First-principles data

Compound  Space group  System  Functional  Remark  Result  expt.
CaGa2Se4  Cccm  -  DFT-PBEsol  -  E_form -1.0 eV/atom  -
Hg₂BeSeTe₂  Imm2, #44  pressurized to 3 GPa  hybrid DFT (HSE06)  -  calculated smallest direct gap 0.723 eV  -
Cs₂NiF₅  P4/mmm, #123  -3.6% [001] uniaxial strain, lateral dimensions fixed  DFT (r2SCAN)  -  net magnetization 0.0 μB per atom  -
ZrTiV2N4  Pmmm  -  DFT-PBEsol  -  ΘD (elastic) 803.0 K  -
In₃BiPt  Cm, #8  -  PET-OMat-S (machine-learned potential)  doubtful: the cell and its end members may not have kept one structure  ΔH_mix relative to In₃Bi₂ (P3̄m1) and In₃Pt₂ (P3̄m1) -2.697 meV/atom  -
Sr₃Ca₂Bi₂O₂  P4̄m2, #115  -  hybrid DFT (HSE06)  without LO-TO splitting  highest optical phonon frequency at Γ 406 cm^-1  -
Li₇TaO₆  R3, #146  +2.4% biaxial strain in (0001), no Poisson relaxation  hybrid DFT (HSE06)  -  calculated smallest direct gap 5.831 eV  -
Ti2PdSi2  Immm  -  PET-OMAD-S (machine-learned potential)  -  average volume per atom 15 A^3/atom  -
Y₂SnTe₄  C2/m, #12  -  DFT (LDA)  -  frequency of the lowest Γ-point optical mode (negative values denote imaginary frequencies) 56.46 cm^-1  -
Y₂OH₄  R3̄m, #166  -  DFT-PBEsol  -  calculated smallest direct gap 0.846 eV  -
ordered Si₀.₅Ge₀.₅O₂  P1, #1  -  DFT-PBEsol  -  average volume per atom 13 A^3/atom  -
ordered Hf₀.₅Zr₀.₅Ag  P4mm, #99  -  DFT-PBEsol  without LO-TO splitting  highest optical phonon frequency at Γ 197 cm^-1  -
InGa₄AlSb₆  P3m1, #156  -4.5% [112̄0] uniaxial strain, lateral dimensions fixed  MACE-MPA-0 (machine-learned potential)  without LO-TO splitting  highest optical phonon frequency at Γ 299 cm^-1  -
Rb₂BiSbO₄  C2, #5  -  DD-PBE0+SOC  -  calculated VBM–CBM gap 3.8 eV  -
ZrVB₄  P6/mmm, #191  -  DFT-PBEsol  -  average volume per atom 9 A^3/atom  -
CuCdAlS₃  Cm, #8  -  DFT (r2SCAN)  -  E_form -0.9 eV/atom  -
SrPbLaTaO₆  Cm, #8  -  hybrid DFT (HSE06)  -  calculated smallest direct gap 4.751 eV  -
GaB₂N₂As  P3m1, #156  -  rVV10  -  average volume per atom 12 A^3/atom  -
MgYZn2Pb  I-4m2  -  DFT (r2SCAN)  -  average volume per atom 22 A^3/atom  -
wurtzite-stannite Cu₂CdSiS₄  -  -  GLLB-SC  -  calculated VBM–CBM gap 2.6 eV  band gap = 2.52 eV (powder, UV/Vis/NIR diffuse reflectance)
Al₄N₃As  Pmm2, #25  -  HSEsol  without LO-TO splitting  highest optical phonon frequency at Γ 700 cm^-1  -
hexagonal lanthana  P3̄m1, #164  uniaxially strained by -0.75% along [11̄00]  DFT-PBEsol  without LO-TO splitting  highest optical phonon frequency at Γ 438 cm^-1  unstrained La2O3 (P-3m1): highest zone-centre phonon = 408 cm⁻¹ (single crystal, Raman spectroscopy)
MgZn3Te4  Amm2  -  DFT-PBEsol  -  average volume per atom 29 A^3/atom  -
Ti₂InAlC  P4/mmm, #123  -  MS2  -  density of electronic states g(E) within roughly 0.2 eV on either side of the Fermi level 0.703 states/eV per atom  -